First-principles data

Compound & Symmetry & Theory & Calculated least direct gap [eV] & Density [g/cm³] & Energy above competing phases [meV/atom] & expt. \\
\hline
MgTe (magnesium telluride) & P4/nmm & HSE06+D3 & 1.82 & 4.64 & 131 & MgTe (F-43m): band gap = 3.5 eV (quoted in the Experimental column of Table 1); MgTe (wurtzite, P63mc): density = 3.85 g/cm³ \\